DFT results

- MoW3S4Se4 (P1): PET-MAD-S 1.6+D3(BJ) (machine-learned potential) volume per atom 19.3 Å3/atom
- Hf2TiMoN4 (P2/m): r2SCAN+SOC volume per atom 10.7 Å3/atom
- Rb2Zn2OSeS (Cm): GGA-PBEsol volume per atom 22.5 Å3/atom
- MgHgTe2 (P-4m2): HSE volume per atom 34.5 Å3/atom
- LaMnAs (P4/nmm): vdW-DF-C09 volume per atom 20.1 Å3/atom
- ZrTiNbN3 (Imm2): HSE volume per atom 10.6 Å3/atom
- MgPtPd2 (P4/mmm): HSE12s volume per atom 15.2 Å3/atom
- HP3-SiS2: SevenNet-0 (machine-learned potential) volume per atom 23.2 Å3/atom; vs observed: volume = 21.34 Å³/atom (diffraction)
- LaPdSi (P-6m2), -2.4% uniaxial strain along [1-100]: r2SCAN-L volume per atom 22.4 Å3/atom
- Ca2CdSe2F2 (P-4m2): DFT-LDA volume per atom 18.8 Å3/atom
- Cu2PbSeTe2 (Cmc2_1): PET-OMat-S (machine-learned potential) volume per atom 28.7 Å3/atom
- MgPt6Zn (Fm-3m): HSE volume per atom 14.9 Å3/atom